According to PBE, NiPd<sub>2</sub>PtGe<sub>4</sub> in Pm ((001) biaxial strain, ε = -2.25%) has a volume of 15.7 Å³ per atom.

At the LDA level, PtSnHfSe<sub>6</sub> in P3m1 (uniaxially strained by +2% along [1-100]) shows a volume of 22.9 Å³ per atom.

According to PET-OMat-S (machine-learned potential), VGaCu<sub>4</sub>O<sub>8</sub> in I-4m2 has a volume of 11.6 Å³ per atom.

According to PBEsol+D3, L12 LaSn3 in Pm-3m has a volume of 25.8 Å³ per atom. Experiment gives it a volume of 27.34 Å³/atom (diffraction).

According to PBE+D3(BJ), ordered IrSe<sub>1.5</sub>Te<sub>0.5</sub> in P3m1 has a volume of 21.1 Å³ per atom.

At the PBE+D3(BJ) level, InAuTe<sub>2</sub> in P-6m2 shows a volume of 33.6 Å³ per atom.

At the MACE-MPA-0 (machine-learned potential) level, gadolinium oxyselenide in P-3m1 (uniaxially strained by -1.2% along [0001]) shows a volume of 18.1 Å³ per atom. When unstrained Gd2O2Se (P-3m1) is measured, the volume is 17.81 Å³/atom (diffraction).

At the revPBE level, bcc potassium metal shows a volume of 79.7 Å³ per atom. Experimentally, it has a volume of 71.77 Å³/atom (66 K, diffraction).